Simulation summary

Crystal & Space group & Functional & Remark & Result & observed \\
\hline
monoclinic germanium phosphide & - & RPBE & it relaxed far from the starting structure & a-axis lattice constant 20.396 Å; cell length b 3.686 Å; c 11.365 Å; unit cell parameter beta 119.95 ° & a = 15.14, b = 3.638, c = 9.19 Å (on the paper's own axes) \\
zircon-type LuPO4 & I41/amd & vdW-DF3-opt2 & - & bulk modulus B$_0$ 157 GPa & bulk modulus = 184 GPa (powder, high-pressure X-ray diffraction) \\
LiEuPSe4 & Ama2 & revPBE & in its own antiferromagnetic order & magnetic moment per atom 0.0 μB per atom & - \\
Sr(NO3)2 & Pa-3 & HSEsol & - & elastic stiffness c33 47.2 GPa; elastic stiffness c44 18.4 GPa; elastic stiffness c66 18.4 GPa & C44 = 14.6 GPa (single crystal, 293 K, ultrasonic) \\
A15 triniobium aluminide & - & r2SCAN-L & - & atomic volume 17 Å3/atom & - \\
KTP-type thallium titanyl phosphate & - & PBE0 & - & calculated band-gap energy 4.8 eV & - \\
dhcp La & P63/mmc & RPBE & - & elastic stiffness c33 47.5 GPa; elastic stiffness c44 13.2 GPa; elastic stiffness c66 14.0 GPa & - \\
chalcopyrite zinc germanium arsenide & - & HSE06 & - & bulk modulus B$_0$ 69 GPa & - \\